Volume, by material and method

AlAsO4 (P3121). Measurements give 13.68 Å³/atom (diffraction), 13.63 Å³/atom (293 K, diffraction), 13.61 Å³/atom (173 K, diffraction) and 13.66 Å³/atom (diffraction). Calculations give 14.22 Å³/atom with HSE06, 13.74 Å³/atom with r²SCAN and 14.58 Å³/atom with PBE.

roubaultite (Cu2U3O8(CO3)2(OH)2·4H2O). In the lab it is 11.38 Å³/atom (diffraction). Calculations give 11.07 Å³/atom with r2SCAN+U+rVV10 and 11.07 Å³/atom with r2SCAN+rVV10.

C12H6N4 (P-1). Experiment gives 10.86 Å³/atom (150 K, diffraction). Calculations give 10.29 Å³/atom with r2SCAN+rVV10.

Cs3(HSeO4)(SeO4) (P21/m). In the lab it is 18.88 Å³/atom (diffraction). Calculations give 19.52 Å³/atom with r²SCAN.

C16H12MnN2O4 (P-1). Experiment gives 9.89 Å³/atom (293 K, diffraction). Calculations give 9.35 Å³/atom with r2SCAN+rVV10.

C5H9N9O2S (P-1). Experiment gives 10.03 Å³/atom (150 K, diffraction). Calculations give 9.56 Å³/atom with r2SCAN+rVV10.

Rb2ZnO2 (P21/c). In the lab it is 21.15 Å³/atom (diffraction). Calculations give 21.01 Å³/atom with r²SCAN.

C6H12O4·H2O (C2). In the lab it is 7.92 Å³/atom (296 K, diffraction). Calculations give 7.664 Å³/atom with rVV10, 7.45 Å³/atom with r2SCAN+rVV10 and 7.66 Å³/atom with HSE06+D3(BJ).

diaspore (AlO(OH)) (Pnma). In the lab it is 7.38 Å³/atom (diffraction). Calculations give 7.08 Å³/atom with LDA, 7.35 Å³/atom with PBE0 and 7.36 Å³/atom with r²SCAN.

NaAgV2O4F4 (P2/c). Experiment gives 12.42 Å³/atom (100 K, diffraction). Calculations give 12.32 Å³/atom with r²SCAN.

TmB2C2 (P4/mbm). Measurements give 9.86 Å³/atom (diffraction). Calculations give 9.88 Å³/atom with PBE and 9.78 Å³/atom with r²SCAN.

C3H8CuN2O4 (P21/c). Experiment gives 8.81 Å³/atom (100 K, diffraction). Calculations give 8.45 Å³/atom with r2SCAN+rVV10.

CeRu3B2 (P6/mmm). In the lab it is 13.19 Å³/atom (diffraction). Calculations give 13.31 Å³/atom with PBE and 13.14 Å³/atom with r²SCAN.

MgCe (Pm-3m). Measurements give 29.61 Å³/atom (diffraction). Calculations give 26.52 Å³/atom with PBEsol, 29.25 Å³/atom with r²SCAN and 29.6 Å³/atom with PBE.

Fe3O2(BO3) (P2/m). Measurements give 9.95 Å³/atom (diffraction). Calculations give 9.83 Å³/atom with r²SCAN and 10.02 Å³/atom with r2SCAN+U.

L10 AgSbTe2. Experiment gives 27.91 Å³/atom (293 K, diffraction). Calculations give 28.17 Å³/atom with r²SCAN, 27.06 Å³/atom with PBEsol and 28.64 Å³/atom with PBE.